DFT results

| Crystal | Space group | Case | Functional | Remark | Result | measured |
|---|---|---|---|---|---|---|
| ZnGaAlGeN<sub>4</sub> | I-4 | Be at the Al position | r2SCAN, against HSE06's band edges | - | acceptor level position above E<sub>v</sub> 0.64 eV; deepest defect energy level (above the VBM or below the CBM, whichever is closer) 0.64 eV | - |
| carbon dioxide | R-3c | - | r2SCAN+rVV10 | - | mass density 1.81 g/cc; energy above the convex hull of competing phases 10 meV atom⁻¹; cohesive energy of the solid 5.84 eV atom⁻¹ | CO2 (solid, Pa-3): density = 1.53 g/cm³ (solid) |
| Be<sub>2</sub>BPN<sub>4</sub> | C222<sub>1</sub> | - | DFT-r2SCAN | - | ΔE<sub>f</sub> -1.13 eV atom⁻¹ | - |
| Rb2InAsTe | Pbcm | - | r2SCAN+rVV10 | - | mass density 4.20 g/cc; cohesive energy of the solid 2.77 eV atom⁻¹ | - |
| TbCrSi | Pnma | - | DFT-r2SCAN | - | ΔE<sub>f</sub> -0.57 eV atom⁻¹ | - |
| Lu<sub>3</sub>Sc<sub>2</sub>Ga<sub>3</sub>O<sub>12</sub> garnet | - | - | DFT-r2SCAN | - | hydrogenic donor ionization energy E<sub>D</sub> 27.42 meV; effective Bohr radius of a hydrogenic donor 16.1 Å; effective static dielectric constant seen by a point charge 16.2 | - |
| K<sub>2</sub>Na | P4<sub>2</sub>/mnm | - | DFT-r2SCAN | - | net magnetic moment μ 0.00 μB/atom | - |
| UHf<sub>3</sub>C<sub>4</sub> | P4/nmm | - | DFT-PBEsol | - | ΔE<sub>f</sub> -0.75 eV atom⁻¹ | - |
| Sr<sub>3</sub>MnFeO<sub>6</sub> | Cmcm | - | r2SCAN+U | - | rigidity modulus 69 GPa; modulus of elasticity in tension 174 GPa | - |
| ScCo<sub>2</sub>Sb | Fm-3m | elements: metals | DFT-r2SCAN | - | lowest antisite pair formation energy 3.07 eV | - |
| Ti3Pt2C2 | R-3m | - | revTPSS | - | ΔE<sub>f</sub> -0.84 eV atom⁻¹ | - |
| TaNb<sub>11</sub>Si<sub>11</sub>B | P1 | (101) surface plane | DFT-r2SCAN | - | surface energy σ 1.61 J/m² | - |
| GdAlTiO<sub>5</sub> | Pbam | - | r2SCAN+U | - | ΔE<sub>f</sub> -3.54 eV atom⁻¹ | - |
| cobalt(IV) oxide | P-31m | - | r2SCAN+U+rVV10 | - | average volume per atom 16.6 A^3/atom | CoO2 (Cm): volume = 10.12 Å³/atom (diffraction) |
| InAlAs<sub>2</sub> | P-4m2 | neutral Al vacancy | DFT-r2SCAN | - | change in net spin moment caused by a single vacancy 0.97 μ_B | - |
| Zn<sub>9</sub>SnS<sub>10</sub> | C2 | - | DFT-r2SCAN | - | bulk modulus B 70 GPa | - |
| LiRhAl2 | Fm-3m | - | r2SCAN+rVV10 | - | average volume per atom 13.4 A^3/atom | volume = 13.35 Å³/atom (diffraction) |
| MgCd<sub>4</sub>O<sub>5</sub> | I4/mmm | - | r2SCAN+rVV10 | - | net magnetic moment μ 0.00 μB/atom | - |
| PbTiO<sub>4</sub> | C2/c | (010) surface plane | band alignment in G0W0 (on r2SCAN's bands) | - | E<sub>vac</sub> − E<sub>VBM</sub> at the G0W0 level 9.08 eV; one-shot GW electron affinity at the most stable facet 6.47 eV | - |
| Sn<sub>2</sub>GeS<sub>6</sub> | P-31m | - | r2SCAN+rVV10 | - | bulk modulus B 37 GPa | - |
| Co | Fm-3m | (111) surface | DFT-r2SCAN | - | work function Φ 5.10 eV | Co (fcc, Fm-3m): work function = 5 eV |
| Ag<sub>3</sub>TaS<sub>4</sub> | P-43m | - | DFT-r2SCAN | - | average volume per atom 23.6 A^3/atom | - |
| TbIrSe<sub>3</sub> | Pnma | - | DFT-HSE06 | 4f levels left out | theoretical band-gap energy 1.28 eV | - |
| SrZnAsF | P4/nmm | - | DFT-r2SCAN | - | average volume per atom 19.1 A^3/atom | - |